First-principles data

DFT (PBEsol) gives a 2D form of ScBiSb₂Te₆ (remark: doubtful) an electron affinity of 4.0 eV. CHGNet 0.3.0 (machine-learned potential) predicts that a 2D form of ordered MoSeTe₀.₅S₀.₅ (+1.5% biaxial strain in its plane) (remark: without LO-TO splitting) has a highest-frequency Γ mode without LO–TO splitting of 261 cm-1. DFT (PBEsol) predicts that cubic LaOF in F-43m has an E_form of -3.9 eV/atom. Experimentally, LaOF (R-3m) has a formation enthalpy of -1211 kJ/mol (powder, 298 K, oxide melt drop solution calorimetry). r2SCAN meta-GGA gives LiCo₆In₃Sb₃ in P-6m2 a density of states within about 0.4 eV of the Fermi energy of 0.673 states/eV per atom. DFT (PBEsol) predicts that Ga2O3 in Pbcn (-2.4% biaxial strain in the (001) plane) has a volume per atom of 9 A^3/atom. In the lab, unstrained Ga2O3 (C2/m) shows a volume of 10.44 Å³/atom (273 K, diffraction). DFT-LDA predicts that a sheet of PbSe has an electron affinity of 3.5 eV. DFT (PBE) predicts that HfTaReZn in F-43m (remark: doubtful) has a density of states within about 0.2 eV of the Fermi energy of 0.276 states/eV per atom. DFT (PBE) gives Pb₃ZrSn₂O₉ in P-3m1 a lowest optical phonon frequency at Γ (imaginary shown as negative) of -118.2 cm-1. DFT (PBEsol) predicts that Rb₂SBr₃I₃ in R3m has a directionally averaged hole effective mass (harmonic mean) of 0.812 m_e. HSE06 hybrid DFT gives ordered Sc₀.₄Ga₀.₂Al₀.₄N in Imm2 a computed band gap of 3.7 eV. vdW-DF2 gives Sb₂GaAs₃ in Imm2 (on the lattice of In2GaAs3) a density of states within about 0.2 eV of the Fermi energy of 0.498 states/eV per atom. MS2 predicts that ordered ZnS₀.₁Se₀.₈Te₀.₁ in Cm has a computed band gap of 1.3 eV. PET-OMat-S (machine-learned potential) predicts that ordered Hf₀.₅Zr₀.₅NbN₂ in Pmm2 (+1% biaxial strain in the (001) plane) has a volume per atom of 12 A^3/atom. DFT (PBE) predicts that 3C-SiC in F-43m (+3% uniaxial strain along [110]) has a computed band gap of 1.1 eV. In experiments on unstrained SiC (3C, F-43m), the band gap is 2.2 eV (298 K). r2SCAN meta-GGA gives ordered SrCuSi₀.₅Ge₀.₅ in Pmm2 a computed band gap of 0.0 eV. PET-OMAD-S (machine-learned potential) predicts that CuPt-ordered In₀.₅Ga₀.₅As in R3m (-0.5% biaxial strain in the (0001) plane) has a lowest optical phonon frequency at Γ (imaginary shown as negative) of 42.07 cm-1. PET-OMat-S (machine-learned potential) gives CSi₄ in C2/m a B_0 of 111 GPa. PBE+D3(BJ) gives KBi₂ in Fd-3m (+3.6% biaxial strain in the (001) plane, other dimensions held) (remark: doubtful: the k-mesh, or the interpolation on it, may be too coarse) a strain energy per atom of 17.15 meV per atom and an average of the two in-plane principal stresses (tension taken as positive) of 2.055 GPa. DFT (PBEsol) predicts that ZrSiO₄ in Cmmm has a volume per atom of 10 A^3/atom. As measured, ZrSiO4 (I41/amd) has a volume of 10.86 Å³/atom (diffraction). DFT (PBEsol) predicts that Ag₆TeSe₅ in P3m1 (-0.75% uniaxial strain along [0001]) has a density of states within about 0.4 eV of the Fermi energy of 0.338 states/eV per atom, a strain energy per atom of 0.322 meV per atom and a σ (uniaxial, tension positive) of -0.512 GPa. PET-MAD-S 1.6 (machine-learned potential) gives ordered Sc₀.₂₅In₀.₇₅N in P3m1 a volume per atom of 15 A^3/atom. revPBE+D3 gives Bi2Sb2S3Se3 in R3m (+1.5% uniaxial strain along [1-100]) a strain energy per atom of 1.142 meV per atom and a σ (uniaxial, tension positive) of 0.909 GPa. DFT (PBE) gives TaNbSe₅ in I4mm a volume per atom of 40 A^3/atom. PET-OMAD-S (machine-learned potential) gives HfZr2CN2 in P3m1 an arithmetic mean of the Voigt and Reuss shear moduli of 147.9 GPa, a Hill Young's modulus E_H of 366.3 GPa, an elastic stiffness constant C11 of 422.7 GPa, an elastic stiffness constant C12 of 127.2 GPa, an elastic stiffness constant C13 of 153.8 GPa and an elastic stiffness constant C33 of 386.3 GPa. DFT (PBE) gives PbSi₂Ge₃ in I-4m2 an E_form of 0.2 eV/atom. DFT (PBEsol) gives In₆P₅As in C222 (+3% biaxial strain in the (001) plane) a unit cell dimension a of 6.087 Å, a unit-cell parameter b of 18.25 Å, a cell parameter along the c axis of 5.705 Å, a calculated density of 4.814 g cm⁻³, an average nearest-neighbor distance ⟨d_NN⟩ of 2.575 Å and a smallest first-neighbour distance of indium of 2.567 Å. GFN1-xTB (tight binding) gives a 2D form of ZrS₂ (-1.5% biaxial strain in its plane) a computed band gap of 1.1 eV. GFN1-xTB (tight binding) predicts that ordered Sn₀.₁₂₅Si₀.₈₇₅ in P-43m has a H_V (empirical estimate) of 5.975 GPa, an isotropic aggregate V_P of 6.956 km/s, a shear sound speed (polycrystalline) of 3.726 km/s and an elastic Debye temperature θ_D of 435.9 K. DFT (PBEsol) predicts that MoPtNi in Imm2 (+1% uniaxial strain along [001]) has a unit cell dimension a of 2.696 Å, a unit-cell parameter b of 3.731 Å, a cell parameter along the c axis of 8.062 Å, a calculated density of 14.32 g cm⁻³, an average nearest-neighbor distance ⟨d_NN⟩ of 2.627 Å and a smallest first-neighbour distance of platinum of 2.628 Å. DFT (PBEsol) predicts that B2 RuAl in Pm-3m (+1.5% biaxial strain in the (001) plane) (remark: without LO-TO splitting) has a highest-frequency Γ mode without LO–TO splitting of 314 cm-1. DFT (PBEsol) gives α-quartz SiO₂ in P3₂21 (remark: doubtful: it includes the strain energy of another functional's geometry) an E_form of -2.9 eV/atom. In the lab, SiO2 (P3221) shows a formation enthalpy of -910.9 kJ/mol, or -3.147 eV/atom (low quartz (α-quartz), 298 K). r2SCAN meta-GGA gives Ta3VO10 in Pm (-2% uniaxial strain along [100]) a unit cell dimension a of 3.818 Å, a unit-cell parameter b of 3.800 Å, a cell parameter along the c axis of 12.78 Å, a calculated density of 6.750 g cm⁻³, an average nearest-neighbor distance ⟨d_NN⟩ of 1.860 Å and a smallest first-neighbour distance of vanadium of 1.610 Å.